Calculated properties

crystal, symmetry, case, observed, theory, remark, result
La3 Sn1, No. 221, -, -, DFT-LDA, doubtful, mean Fermi velocity 3.197 10⁵ m/s
PbH4, Cmcm, -, -, DFT-LDA, -, volume 11 Å³/atom
Na6MnO4, P63mc, -, -, PBE+U, -, largest spin moment on one atom 4.470 μB
O4 V1 W1, No. 14, ferromagnetic, -, GGA-PBE, -, volume 11 Å³/atom
HfSnSe4, C2/m, +3.6% biaxial strain in the (100) plane, -, PBE+D3(BJ), doubtful: the gap is so narrow that the bands may be crossed or inverted, computed smallest direct gap 0.380 eV
Al1 B1 P2, No. 12, under uniaxial strain of -1% in the [010] direction, -, rev-vdW-DF2, -, longest distance from B to its first shell of neighbours 2.129 Å; mean transverse strain 0.162 %
Al3 Co1 Ni2, No. 10, -, -, EAM (force field), -, shear modulus (Hill average) 80.89 GPa; Young's modulus (Hill average) 206.9 GPa; highest zone-centre vibration of the computed cell 391.8 cm⁻¹; energy relative to the P21/m order 41.82 meV/atom
Bi2 Ca1 Mg2, No. 164, -, volume = 29.76 Å³/atom (diffraction), GGA-PBEsol, -, volume 29 Å³/atom
Ba1 Hf1 O6 Sr1 Zr1, No. 166, under uniaxial strain of +1% in the [1-100] direction, -, GGA-PBEsol, -, mean transverse strain -0.263 %
gallium arsenide, -, -, "band gap = 1.42 eV (300 K, bulk)", HSE06@PBE, -, computed band gap 1.2 eV
zinc-blende silicon carbide, -, under uniaxial strain of +2.4% in the [110] direction, unstrained SiC (F-43m): volume = 10.35 Å³/atom (diffraction), r2SCAN meta-GGA, -, volume 11 Å³/atom
Ag1 As1 Si1 Zr1, No. 129, -, -, GGA-PBEsol, -, volume 17 Å³/atom
Cs1 F2 Na1, No. 166, -, -, GGA-PBEsol, -, formation energy -2.6 eV/atom
Ge2 W1 Zr1, No. 59, -, -, GGA-PBEsol, -, computed band gap 0.0 eV
Hf1 Mo1 O5, No. 12, "Cm site ordering, fraction of unlike pairs = 86%", -, GGA-PBEsol, -, highest zone-centre vibration of the computed cell 950.0 cm⁻¹; energy relative to the Pm order -68.65 meV/atom
Ge1 Nb2 O8 Zr1, No. 25, -, -, PET-OMat-S (machine-learned potential), -, lowest optical phonon at the zone centre (negative if imaginary) -120.6 cm⁻¹
Ge1 Si1 Ta1 Ti1, No. 47, under uniaxial strain of -1% in the [100] direction, -, PET-OMAD-S (machine-learned potential), -, "energy relative to the unstrained cell 0.568 meV/atom; uniaxial stress, positive in tension -1.179 GPa"
In7 N1 P6, No. 44, -, -, GGA-PBEsol, -, longest distance from In to its first shell of neighbours 2.564 Å
Pb1 S1 Se1 Zn1, No. 156, -, -, r2SCAN+rVV10, -, mean electron effective mass 0.70 m_e
Cs2CdPbF6, Fm-3m, -, -, GGA-PBEsol, -, shear modulus (Hill average) 20.48 GPa; Young's modulus (Hill average) 54.52 GPa; elastic constant C11 102.5 GPa; elastic constant C12 29.42 GPa; elastic constant C44 13.61 GPa
In2GaAlN4, Cm, +1.5% uniaxial strain along [100], -, GFN1-xTB (tight binding), -, volume 15 Å³/atom
CdI2-type magnesium iodide, -, under biaxial strain of +1.6% in the (0001) plane, -, optB88-vdW, without LO-TO splitting, highest zone-center phonon frequency 258 cm-1
TiMoCoAl, Pmmm, "+3% biaxial strain in the (010) plane, other dimensions held", -, EAM (force field), doubtful: it relaxed to a cell whose proportions differ from the given one's by over 8%, lowest optical phonon at the zone centre (negative if imaginary) 65.89 cm⁻¹
InGa2P3, P3m1, -, -, r2SCAN meta-GGA, -, volume 22 Å³/atom